Formation energy: theory against experiment

alpha-Zr(HPO4)2·H2O: calculated: r2SCAN+rVV10 -2.216 eV/atom | experiment: -3463.7 kJ/mol for Zr(HPO4)2(H2O), or -2.2437 eV/atom (formation enthalpy, 298 K); -827.8 kcal/mol for Zr(HPO4)2(H2O), or -2.244 eV/atom (formation enthalpy, α, 298 K, fully crystalline, precipitated very slowly from HF, solution calorimetry)
parakeldyshite (Na2ZrSi2O7): calculated: r2SCAN -3.004 eV/atom | experiment: -865.93 kcal/mol, or -3.1292 eV/atom (formation enthalpy, 298 K)
tetragonal Fe2B: calculated: r2SCAN -0.243 eV/atom; HSE06 -0.158 eV/atom; MACE-MPA-0 (machine-learned potential) -0.296 eV/atom; PBE -0.313 eV/atom; r2SCAN+D4 -0.27 eV/atom; rev-vdW-DF2 -0.318 eV/atom; PBE0 -0.158 eV/atom; revTPSS -0.357 eV/atom | experiment: -71.13 kJ/mol, or -0.2457 eV/atom (formation enthalpy, 298 K); -71.2 kJ/mol, or -0.246 eV/atom (formation enthalpy, tetragonal); -66.89 kJ/mol, or -0.2311 eV/atom (formation enthalpy, powder, 298 K); -66.9 kJ/mol, or -0.231 eV per atom (formation enthalpy, at 298 K)
hexagonal YH3 (P-3c1): calculated: r2SCAN -0.713 eV/atom | experiment: -64 kcal/mol, or -0.694 eV/atom (formation enthalpy, 298.15 K); -265.7 kJ/mol, or -0.6884 eV/atom (formation enthalpy, hexagonal, 298 K)
UOCl (P4/nmm): calculated: r2SCAN+U -2.963 eV/atom | experiment: -833.9 kJ/mol, or -2.881 eV/atom (formation enthalpy, 298.15 K, solution calorimetry)
pyrophyllite (AlSi2O5(OH)) (P-1): calculated: r2SCAN+D4 -2.843 eV/atom; r2SCAN+rVV10 -2.849 eV/atom | experiment: -5643.8 kJ/mol for Al2Si4O10(OH)2, or -2.9247 eV/atom (formation enthalpy, pyrophyllite, 298 K, calorimetry); -1347.4 kcal/mol for Al2Si4O10(OH)2, or -2.9214 eV/atom (formation enthalpy, pyrophyllite); -5637.9 kJ/mol for Al2Si4O10(OH)2, or -2.9216 eV/atom (formation enthalpy, pyrophyllite, 298 K)
NbNi3 (Pmmn): calculated: PBEsol -0.333 eV/atom; BEEF-vdW, with its ensemble's spread -0.295 eV/atom; MS2 -0.262 eV/atom; PBE -0.315 eV/atom; HSE06 -0.232 eV/atom; PBE0 -0.233 eV/atom; rev-vdW-DF2 -0.33 eV/atom; the RPA on formation and cohesion (on PBEsol's orbitals) -0.27 eV/atom | experiment: -130 kJ/mol, or -0.33 eV per atom (formation enthalpy, give or take 0.049, by calorimetry); -127.2 kJ/mol, or -0.3296 eV/atom (formation enthalpy, powder, calorimetry)
KAs (P212121): calculated: PBEsol -0.439 eV/atom; PBE -0.463 eV/atom; PET-OMAD-S (machine-learned potential) -0.439 eV/atom; r2SCAN+rVV10 -0.592 eV/atom; HSE06 -0.515 eV/atom; r2SCAN -0.593 eV/atom; r2SCAN+D3(BJ) -0.606 eV/atom | experiment: -102.9 kJ/mol, or -0.5332 eV/atom (formation enthalpy, 298 K)